Calculated properties

* anatase-type ZrO₂ (I4₁/amd, tetragonal), at a pressure of 8 GPa: DD-RSH-CAM calculated band gap 7.0 eV [measured: ZrO2 (P21/c) at ambient pressure: band gap 5.5 eV]
* Al₂Ga₃In₃As₈ (R3m, rhombohedral): DFT (LDA) calculated band gap 0.0 eV
* Hf2ZrSe4S2 (Cm): DFT-HSE06 calculated band gap 1.3 eV
* Zr₅GeTa₂C₂ (I4/mmm, tetragonal): DFT-HSE06 calculated band gap 0.0 eV
* WPt2 (Immm), +3% biaxial strain in the (001) plane: DFT-r2SCAN calculated band gap 0.0 eV
* SnLi₂GeSe₃S (Cm, monoclinic): GLLB-SC calculated band gap 2.5 eV
* MoPbSe₄ (I4₁/a, tetragonal): MN12-SX calculated band gap 0.9 eV
* Sr2Sb (I4/mmm): DFT-HSE06 calculated band gap 0.0 eV
* La2Ag2O5 (C2/m), -4.5% biaxial strain in the (100) plane: r2SCAN+D4 calculated band gap 0.0 eV
* AgCu (Pmmn, orthorhombic), cell parameters taken from AuAg: AM05 calculated band gap 0.0 eV
* InCu₂ (Fd3̄m, cubic): r2SCAN+rVV10 calculated band gap 0.0 eV
* NaAsSe₂ (R3̄m, rhombohedral): DFT-HSE06 calculated band gap 1.3 eV [measured: NaAsSe2 (Pc): band gap 1.75 eV (powder, optical absorption edge)]
* Al₂O₃ (R3m, rhombohedral): DFT-HSE06 calculated band gap 6.1 eV [measured: Al2O3 (phase not stated): band gap 9.0 eV (approximate)]
* Cd2LaS3 (P-3m1): DFT-r2SCAN calculated band gap 0.0 eV
* Cu₄RhCa (F4̄3m, cubic), cell parameters taken from CaAgCu₄: DFT-HSE06 calculated band gap 0.0 eV
* Ga₃Al₃Ni₂Ru₄ (I4/mmm, tetragonal): DFT-HSE06 calculated band gap 0.0 eV